Simulation summary

With r2SCAN+D3(BJ), we obtain for Bi₂ScAlO₆ [R3, no. 146] (under biaxial strain of -0.75% in the (0001) plane) a volume of 12.1 Å³ per atom. With DFT-HSE06, we obtain for In₅GaP₄Sb₂ [C222, no. 21] (uniaxial strain ∥ [010]: +1%) a volume of 27.6 Å³ per atom. Calculations on SiSe2 [I-42d] (at 1.5 GPa) with PET-OMAD-S (machine-learned potential) yield a volume of 23.8 Å³ per atom. Experimentally, SiSe2 (Ibam) at ambient pressure has a volume of 28.25 Å³/atom (diffraction). Calculations on ZrTiZn [P4/nmm, no. 129] with DFT-HSE06 yield a volume of 18.3 Å³ per atom. With DFT-r2SCAN, we obtain for W₂N [P6₃/mmc, no. 194] (under biaxial strain of +1.5% in the (10-10) plane) a volume of 12.3 Å³ per atom. Calculations on α-GeTe [R3m, no. 160] with DFT-r2SCAN yield a volume of 28.0 Å³ per atom. In the lab, GeTe (Fm-3m) shows a volume of 27.16 Å³/atom (diffraction). Calculations on Mn₄Zn₃GaPb₄ [Amm2, no. 38] with DFT-HSE06 (remark: not the ground state) yield a volume of 21.3 Å³ per atom. With BEEF-vdW, we obtain for CsKPdCl₄ [Pmmm, no. 47] (under biaxial strain of +3% in the (001) plane) a volume of 37.2 Å³ per atom. Calculations on ScAlN2 [P3m1] (at 7.5 GPa) with PET-OMat-S (machine-learned potential) yield a volume of 12.0 Å³ per atom. With AM05, we obtain for AgScSe₂ [I-42d, no. 122] a volume of 26.9 Å³ per atom. With r2SCAN+rVV10, we obtain for WOBr2I2 [C2/m] a volume of 28.3 Å³ per atom. Calculations on Zr₂TiNb₆ [Fmmm, no. 69] (P = 9 GPa) with DFT-PBEsol yield a volume of 17.3 Å³ per atom.